## ZrIr2In [Pmmm]
PBEsol results
heat of formation: -0.6 eV atom⁻¹

## HfZn2Sb [I-4m2]
PBEsol results
electronic density of states near the Fermi level (within about 0.2 eV): 0.342 states/eV per atom
average Fermi velocity: 5.736 10⁵ m/s
Hill shear modulus: 64.03 GPa
isotropic Young's modulus in the Voigt–Reuss–Hill (VRH) scheme: 160.1 GPa
elastic stiffness coefficient c11: 159.7 GPa
elastic stiffness coefficient c12: 97.95 GPa

## Zn2GeTe4 [I-42m], -0.75% uniaxial strain along [100]
B3PW91 results
calculated lowest direct band-gap energy E_dir: 2.099 eV

## monoclinic Hg4O2TeS [Cm]
SOGGA results
remark: doubtful: the cell and its end members may not have kept one structure
Hg2OS–Hg2OTe mixing energy (Cm endmembers as reference): -2.611 meV atom⁻¹

## tetragonal LaPd2GeSi [I4mm], on the lattice of LaCu2GeSi
HSE06 results
calculated band gap Eg: 0.0 eV

## Cd3Sc3As3Se2S [Cm]
r2SCAN results
volume: 28 Å³ per atom

## tetragonal intermetallic Mg2Ni [I4/mcm]
LDA results
calculated band gap Eg: 0.0 eV

## orthorhombic RbSc2Cl7 (rubidium scandium chloride) [Cmmm], -3% biaxial strain in the (001) plane
r2SCAN results
largest Rb–ligand distance in the first coordination shell: 3.411 angstrom
(001) out-of-plane strain: 0.998 %

## orthorhombic intermetallic Hf2ZrNb6Mo3 [Cmmm]
rev-vdW-DF2 results
remark: doubtful: it includes the strain energy of another functional's geometry
HfNb2Mo–ZrNb2Mo mixing energy (P4/mmm endmembers as reference): 0.988 meV atom⁻¹

## tetragonal strontium aluminum tantalate [I4/m]
PET-MAD-S 1.6 (machine-learned potential) results
bulk modulus: 176 GPa

## cubic intermetallic VSn [P2_13]
WC results
electronic density of states near the Fermi level (within about 0.2 eV): 0.729 states/eV per atom

## monoclinic Fr2Tl2I3Br [Pm]
mTASK results
calculated band gap Eg: 5.2 eV

## tetragonal aluminum monoxycarbide [I-42d]
MACE-MPA-0 (machine-learned potential) results
heat of formation: -1.3 eV atom⁻¹

## tetragonal In4GaP4As [I-4m2], at 1 GPa
r2SCAN+D3(BJ)-ATM results
volume: 24 Å³ per atom

## stannite Cu2ZnGeTe4, -1.5% uniaxial strain along [110]
r2SCAN results
remark: without LO-TO splitting
highest-frequency Γ mode without LO–TO splitting: 225 1/cm

## hexagonal intermetallic Ti3Pb [P6_3/mmc]
PBEsol results
remark: without LO-TO splitting
highest-frequency Γ mode without LO–TO splitting: 261 1/cm

## monoclinic In3P2Sb [Cm]
PET-OMAD-S (machine-learned potential) results
lowest ω_opt(Γ) (< 0 if imaginary): 33.25 1/cm

## cubic CdZn3O4 (cadmium zinc oxide) [P-43m]
rSCAN results
calculated band gap Eg: 0.7 eV
experiment: CdZn3O4 (alloy, P63mc): band gap 2.46 eV (film, near-band-edge luminescence)

## monoclinic In3GaP3As [Pm], -0.75% biaxial strain in the (001) plane
HSE06 results
calculated lowest direct band-gap energy E_dir: 1.220 eV
strain energy: 1.243 meV atom⁻¹
direction-averaged in-plane stress σip (positive for tension): -1.071 GPa

## AgCuAl4 [P4/mcc]
vdW-DF-cx results
electronic density of states near the Fermi level (within about 0.4 eV): 0.320 states/eV per atom

## orthorhombic intermetallic Ta3Co2Rh3 [Cmmm]
SevenNet-0 (machine-learned potential) results
Hill shear modulus: 34.42 GPa
isotropic Young's modulus in the Voigt–Reuss–Hill (VRH) scheme: 97.91 GPa
maximum phonon frequency at Γ (simulation cell): 181.4 1/cm
Ta3Rh5–Ta3Co5 mixing energy (Cmmm endmembers as reference): 57.15 meV atom⁻¹
Hill-averaged Poisson ratio: 0.422
polycrystalline longitudinal sound velocity: 4.321 km s⁻¹

## SnPbGe2Te6 [P312]
rVV10 results
bulk modulus: 27 GPa

## TaCr2 [I41/amd]
HSE06 results
calculated band gap Eg: 0.0 eV

## 3R-niobium disulfide, +0.5% biaxial strain in the (0001) plane
rVV10 results
volume: 20 Å³ per atom